[SevenNet-0 (machine-learned potential)] spinel lithium zinc niobate, (100) biaxial strain, ε = -1%: volume = 11.5 Å³ per atom [experiment: unstrained LiZnNbO4 (P4322): volume 11.09 Å³/atom (diffraction)]
[PET-OMat-S+D3(BJ) (machine-learned potential)] rhombohedral VAl3O6 (vanadium aluminum oxide) in R3, (0001) biaxial strain, ε = -2%: volume = 8.8 Å³ per atom